DFT results

As measured, Nb2CS2 (MXene) at ambient pressure has a band gap of 0 eV (a metal, no gap). 1T-Nb₂CS₂ [P3̄m1] (at 1 GPa) was studied in HSE06+D3(BJ), where its computed band-gap energy equals 0.0 eV.
In the lab, unstrained MgGeO3 (Pbca) shows an optical gap of 5.68 eV (polycrystal, 295 K, diffuse reflectance). Within DD-RSH-CAM, ilmenite-type magnesium metagermanate [R3̄] ([11̄00] axis strained uniaxially by -1%) is found to have a computed band-gap energy of 7.9 eV.
Ge4H6Cl10Si4 [P-1] was studied in HLE17, where its computed band-gap energy equals 4.6 eV.
Within r²SCAN, spinel zinc gallium oxide [Fd3̄m] ([001] axis strained uniaxially by -0.8%) is found to have a computed band-gap energy of 3.2 eV.
Within HSE06, BaCuGa₃ [I4mm] (under biaxial strain of +2.4% in the (001) plane) is found to have a computed band-gap energy of 0.0 eV.
Within HISS, NiNb₂S₄Se₂ [C2/m] (sheared by +2.4% between the [001] and [010] axes) is found to have a computed band-gap energy of 0.0 eV.
CrW₂CN₂ [I4/mmm] was studied in PBEsol+DMFT, where its computed band-gap energy equals 0.0 eV.
tin monocarbide [R3m] was studied in revTPSS, where its computed band-gap energy equals 0.7 eV.